We ran r2SCAN on Zr4CuAl (space group P4/mmm) and found that its density of states N(E) averaged over approximately E_F ± 0.2 eV is 0.812 states/eV per atom. We ran HSE06 on Cs4Se2TeS3 (space group Cc) (P1 configuration, 38% heteroatomic pairs) and found that its D_calc is 3.856 g/cc, its mean nearest-neighbour (NN) spacing is 2.797 Å, its lattice parameter along the a axis is 20.41 Å, its unit-cell edge length b is 8.076 Å, its c lattice constant is 11.43 Å and its conventional unit cell angle β is 123.4 degrees. When Ir4Mg3Si (space group I4/mmm) (on the lattice of Ir4Zn3Si) is calculated with HSE06, the bulk modulus B_0 is 240 GPa. When Zn2Hg2SSe2Te (space group Amm2) is calculated with HSE06, the E_f is -0.50 eV per atom. We ran r²SCAN+rVV10 on scheelite-type SrMoO4 (space group I41/a) and found that its mean atomic volume is 14.4 Å³ per atom. When SrMoO4 (I41/a) is measured, the volume is 14.71 Å³/atom (diffraction). We ran PBEsol on MnTe (space group P63/mmc) (remark: not the ground state) and found that its polycrystalline P-wave velocity is 3.410 km/s, its transverse wave speed c_T in a polycrystalline solid is 2.026 km/s and its Debye temperature Θ_D from the average sound velocity is 242.8 K. In the lab, MnTe (hexagonal, P63/mmc) shows a longitudinal speed of sound of 3.32 km/s (306 K, in 40 kOe magnetic field), a transverse speed of sound of 1.73 km/s (321 K, in 40 kOe magnetic field) and a Debye temperature of 160 K. When RuPt4Ni3Si4 (space group Pm) is calculated with PBEsol, the E_f is -0.66 eV per atom. We ran r2SCAN on HfWTi3C5 (space group R3m) and found that its mean atomic volume is 10.7 Å³ per atom. When Sr3Mn2O5 (space group Cmmm) is calculated with SevenNet-l3i5 (machine-learned potential), the mean atomic volume is 14.9 Å³ per atom. We ran HSE06 on Cs2H2Te (space group C2/c) and found that its average nearest-neighbor distance at the 18-coordinate Cs site is 4.088 Å. We ran PBEsol on KRb3Li4Te4 (space group I4mm) (biaxial ε_∥ = -1%, (001) plane) and found that its strain energy per atom is 0.678 meV atom⁻¹ and its mean in-plane stress (negative in compression) is -0.361 GPa. We ran r2SCAN on alpha-iron sesquioxide (space group R-3c) (+2.25% shear, axes [11-20] and [0001]) and found that its mean nearest-neighbour (NN) spacing is 1.962 Å, its minimum first-shell coordination distance d_min of Fe is 1.959 Å and its maximum first-shell bond length around iron is 2.153 Å. We ran r2SCAN on Al3GaO4 (space group C2) (biaxial ε_∥ = -1%, (001) plane) and found that its mean atomic volume is 12.5 Å³ per atom. We ran LDA on Pt4AuNi5 (space group P4/mmm) (remark: doubtful) and found that its mean atomic volume is 12.6 Å³ per atom. We ran r²SCAN-L on HfCuGa2 (space group Cmcm) (P = 8 GPa) and found that its density of states N(E) averaged over approximately E_F ± 0.2 eV is 0.434 states/eV per atom. When CsCl-type cadmium(II) oxide (P = 12 GPa) is calculated with r2SCAN, the mean atomic volume is 11.4 Å³ per atom. In experiments on CdO (Fm-3m) at ambient pressure, the volume is 12.95 Å³/atom (diffraction).